When La4GeTe3 in Cmmm, No. 65 is calculated with the Boltzmann equation for a metal (on r²SCAN's electron-phonon coupling, with PBEsol's spin-orbit correction), the electron λ_mfp (300 K, r2SCAN, any SOC correction applied) is 7.9 nm, the phonon-limited electrical resistivity at 300 K (r2SCAN, including any spin-orbit correction) is 37.05 micro-ohm cm, the r2SCAN square-wire resistivity ρ (w = 8 nm, T = 300 K, any SOC correction included) is 58.2 micro-ohm cm, the electron transport relaxation time τ_tr at 300 K (Drude model, r2SCAN, incl. any SOC correction) is 14.0 fs, the resistivity anisotropy ρ_max/ρ_min (r2SCAN, with any spin-orbit correction) is 1.06 and the ρ_ph(300 K) along the best-conducting direction (r2SCAN, SOC-corrected where applicable) is 35.97 micro-ohm cm.

When PtTeO4 in P4_2/m, No. 84 is calculated with HSE06, the calculated direct gap E_g^dir is 2.41 eV.

We ran Boltzmann equation in r²SCAN+U+rVV10 on molybdenum tribromide (MoBr3) in P6_3/mcm, No. 193 (remark: without scattering by spins) and found that its r2SCAN+U BTE phonon thermal conductivity κ_ph in the direction of poorest heat conduction at 300 K is 0.56 W m-1 K-1, its lattice thermal conductivity anisotropy κ_max/κ_min at 300 K (r2SCAN+U, BTE) is 19.23 and its orientation-averaged phonon thermal conductivity at 300 K calculated with vdW-corrected r²SCAN+U is 3.99 W m-1 K-1.

We ran LDA on the (01-15) Y4NiS3 surface in R-3m, No. 166 (spin-restricted) and found that its vacuum work function is 3.10 eV.

When Ca2PF in Pmmn, No. 59 (temperature: 300, grain: 20) is calculated with Boltzmann equation in PET-MAD, on a structure that the potential relaxed and DFT didn't, the off-diagonal fraction κ_OD/κ_L at 300 K (phonon Boltzmann transport, MLFF) is 5.29 %, the four-phonon scattering rate normalized to the total rate for heat-carrying phonons at 300 K (BTE with MLP force constants) is 11.2 %, the phonon mean free path at 50% cumulative lattice thermal conductivity at 300 K (BTE, machine-learning potential) is 14.5 nm, the a-axis lattice thermal conductivity at 300 K (BTE, machine-learned potential) is 5.45 W m-1 K-1, the MLIP-based phonon thermal conductivity in the b direction at 300 K from Boltzmann transport theory is 6.67 W m-1 K-1 and the lattice thermal conductivity κ_L in the c direction at 300 K from the phonon BTE with a machine learning interatomic potential is 4.75 W m-1 K-1.

We ran r²SCAN on Ti2Ta3Mo4 in P-3m1 and found that its ρ is 11.46 g/cc, its energy relative to competing phases is 45 meV per atom, its E_coh per atom is 6.29 eV per atom and its total density of states (TDOS) at E_F is 1.04 per eV per atom.

We ran r²SCAN+rVV10 on CaLaGa3S7 in Cmm2 and found that its average volume per atom is 23.6 Å³/atom.

When Li2HgPb in F-43m, No. 216 is calculated with r²SCAN+rVV10, the calculated E_gap is 0.00 eV.

When Ba5Bi2O2 in P4/mmm, No. 123 is calculated with HSEsol, the calculated E_gap is 0.61 eV.

We ran r²SCAN on Co3Zn5 in Cmmm, No. 65 and found that its average volume per atom is 12.5 Å³/atom.

We ran r²SCAN on ZrGe2O6 in Pbcn and found that its ρ is 6.15 g/cc, its energy relative to competing phases is 30 meV per atom and its E_coh per atom is 5.80 eV per atom.

We ran Kwant, on bands from HSE06 with spin-orbit coupling on AlSiP in R3m, No. 160 (plane: (1 0 1), donors: 5, acceptors: 5, bias: 2, permittivity: 27.4) (remark: for an indirect gap, without phonons, with a chosen permittivity of 27.4) and found that its tunnel current density J_tun at a reverse voltage of 2 V is -1.07 log₁₀ of A/cm².

We ran HSE06 on LiPmTe2 in P3m1 and found that its average volume per atom is 32.9 Å³/atom.

We ran a switching path (energies and Berry phases in r²SCAN) on CdBeS2 in Pna2_1, No. 33 and found that its intrinsic coercive field is 37.5 MV/cm.

When the (102) surface of Cu2BeSiTe4 in I-42m is calculated with r²SCAN+rVV10, the ionization potential (IP) is 5.06 eV.

When Ga2SiO5 in P-1, No. 2 is calculated with r²SCAN, the shear modulus is 98 GPa and the modulus of elasticity in tension is 246 GPa.

When the (011) BaAl2Se4 surface in Cccm, No. 66 is calculated with r²SCAN+rVV10, the surface energy γ is 0.35 J/m2.

We ran HSE06 on CuMnInSe3 in P-4 and found that its calculated E_gap is 1.42 eV.

We ran HSE06 on ScInN2 in Pna21 and found that its calculated direct gap E_g^dir is 3.35 eV and its calculated E_g (with SOC) is 3.06 eV.

We ran r²SCAN on Mg2HgN2 in I4/mmm, No. 139 and found that its magnetic moment is 0.00 μB/atom.

When SrCeO3 in Pnma is calculated with TASK, the calculated E_gap is 2.77 eV.

We ran r²SCAN on the (151) surface of Mn3Ga2Al in Cmmm and found that its vacuum work function is 4.43 eV.

When HfNF in P21/c is calculated with r²SCAN, the shear modulus is 61 GPa and the modulus of elasticity in tension is 163 GPa.

Measurements on RbBiSiS4 (P21/c) find a volume of 26.63 Å³/atom (153 K, diffraction). When RbBiSiS4 in P2_1/c, No. 14 is calculated with r²SCAN+rVV10, the average volume per atom is 26.2 Å³/atom.